Computed values

Crystal, Symmetry, Case, Theory, Remark, Result, expt.
K2PbHfSe4, P2/m, "neutral K vacancy (site 1 of 2), 32-atom cell", HSE06, -, theoretical widest gap near the Fermi level 1.273 eV; theoretical gap between filled and empty levels 0.000 eV, -
Ge2SSe3, Cm, -, HSE06+D3(BJ), -, theoretical widest gap near the Fermi level 2.156 eV; theoretical gap between filled and empty levels 2.156 eV, -
HfTi2Pt4Sb4, I-42m, "Zr substituting for Ti, 1 in 8", r2SCAN, -, theoretical widest gap near the Fermi level 1.063 eV; theoretical gap between filled and empty levels 1.063 eV, -
SrAl4O7, C2/c, -, CAM-B3LYP, -, theoretical widest gap near the Fermi level 8.721 eV; theoretical gap between filled and empty levels 8.721 eV, "SrAl4O7 (C2/c): optical gap 5.11 eV (powder, doped with 15% Dy3+, combustion synthesis, UV absorption)"
La3BiO6, R-3, -, DD-RSH-CAM, -, theoretical widest gap near the Fermi level 4.625 eV; theoretical gap between filled and empty levels 4.625 eV, -
α-cristobalite BeF2, P41212, "neutral F vacancy, 48-atom cell", PBEsol, -, theoretical widest gap near the Fermi level 5.038 eV; theoretical gap between filled and empty levels 1.931 eV, -
Pb2AuI7, P-1, "V_Pb[0] defect, 30-atom cell", PBE0, doubtful, theoretical widest gap near the Fermi level 2.154 eV, -
β-Lu2Si2O7, -, "Rh_Si defect, 25% Rh", LAK, -, theoretical widest gap near the Fermi level 1.208 eV; theoretical gap between filled and empty levels 1.208 eV, "undoped Lu2Si2O7 (C2/m): optical gap 7.15 eV (10 K, exciton peak in synchrotron VUV luminescence excitation)"
GaAlAsSb, P1, "Sb_As[0] defect (site 2 of 3), 36-atom cell", HSE06, -, theoretical widest gap near the Fermi level 1.122 eV; theoretical gap between filled and empty levels 1.122 eV, -
BaCrO4, I41/amd, "Cs_Ba defect, 1 in 6", HSE06, doubtful, theoretical widest gap near the Fermi level 3.270 eV; net spin moment of the cell 1 μB; largest spin moment on one atom 0.200 μB, undoped BaCrO4 (Pnma): band gap 2.6 eV
Ag3PS4, Pmn21, "Co_Ag defect (site 2 of 2), 1 in 12", PBE0, -, theoretical widest gap near the Fermi level 2.386 eV; theoretical gap between filled and empty levels 2.386 eV; net spin moment of the cell 2 μB; largest spin moment on one atom 1.903 μB, "undoped Ag3PS4 (Pmn21): band gap 2.43 eV (powder, diffuse reflectance)"
Na5NpO6, C2/m, -, HSE06, -, theoretical widest gap near the Fermi level 3.300 eV; theoretical gap between filled and empty levels 3.300 eV, -
8H-ZnS, -, "Hg_Zn defect (site 2 of 4), 12.5% Hg", HSE06, -, theoretical widest gap near the Fermi level 2.014 eV; theoretical gap between filled and empty levels 2.014 eV, "undoped ZnS (8H, P63mc): band gap 3.83 eV"
CaBiO3, C2/c, "neutral O vacancy (site 2 of 3), 40-atom cell", HSE06, -, theoretical widest gap near the Fermi level 1.662 eV; theoretical gap between filled and empty levels 1.662 eV, -
Ca2PtO4, Cmmm, "V_O[0] defect (5-fold site), 28-atom cell", HSE06, -, theoretical widest gap near the Fermi level 2.787 eV; theoretical gap between filled and empty levels 2.787 eV, -
Mg2CdHgTe4, I-4, -, HISS, -, theoretical widest gap near the Fermi level 2.220 eV; theoretical gap between filled and empty levels 2.220 eV, -